Crystal; Space group; Case; Theory; Remark; Result; lab value
3R-ScCuO2 (11-20); -; 6.4 Å film; DFT (r2SCAN); -; ionization potential (IP) 4.31 eV; -
SrCaMo2O8; I-4m2; neutral Sr interstitial, 36-atom cell, from the pure elements; DFT-PBEsol; -; formation energy -0.22 eV; -
wurtzite InP; P63mc; Sb substituting for P, 12.5% Sb; DD-PBE0; -; "calculated maximum gap around the Fermi energy 0.801 eV; calculated energy separation between the highest filled and lowest empty states 0.801 eV"; InP (P63mc): band gap = 1.42 eV (nanostructure, 300 K, photoluminescence)
monoclinic Cd2 Rb2 S1 Se2 (110); C2/m; 12.2 Å film; r²SCAN+D3(BJ)-ATM; -; E_surf 0.41 J m⁻²; -
tetragonal Cu1 Pt4 Rh1 Ti6; I4/mmm; -; DFT (LDA); -; density of states within about 0.4 eV of the Fermi energy 1.059 states/eV per atom; -
tetragonal Cu1 Ga4 La2 Rh3; P-4m2; Pt_Rh (4-fold site), 16.7% Pt; TASK; -; density of states within about 0.4 eV of the Fermi energy 0.605 states/eV per atom; -
tetragonal In1 Pr2 Pt2; P4/mbm; -; PET-OMat-S (machine-learned potential); -; bulk modulus B0 85 GPa; -
tetragonal Bi1 In1 Mg14; P4/mmm; neutral V_Mg (site 1 of 5), 32-atom cell; DFT (LDA); -; density of states within about 0.4 eV of the Fermi energy 0.361 states/eV per atom; -
orthorhombic Al4 Ga2 Sr1; Pmm2; -; MACE-MPA-0 (machine-learned potential); -; ω_max(Γ) of the simulation cell 338.1 1/cm; -
triclinic Ge2 S5 Se5 Sn3; P1; P_S (site 2 of 5), 1 in 10; optB88-vdW; doubtful: the moment doesn't fit the electron count, so bands are partly filled on this k-mesh; "M_tot per cell 0.502 Bohr magnetons; highest spin moment of any atom 0.098 Bohr magnetons"; -
In4Ga3P6As; R3m; Ge substituting for P (site 1 of 6), 1 in 18; DFT (r2SCAN); -; "unit cell dimension a 4.061 Å; unit-cell parameter c 70.10 Å; average nearest-neighbor distance at the 4-coordinate dopant site 2.503 Å; atomic volume change ΔΩ/Ω0 0.461 %"; -
monoclinic Hg2 Mg1 S1 Se1 Te1; Cm; -; hybrid DFT (HSE06); doubtful: it includes the strain energy of another functional's geometry; alloy formation enthalpy from the P3m1 parent compounds MgHg2STe2 and MgHg2SSe2 3.898 meV per atom; -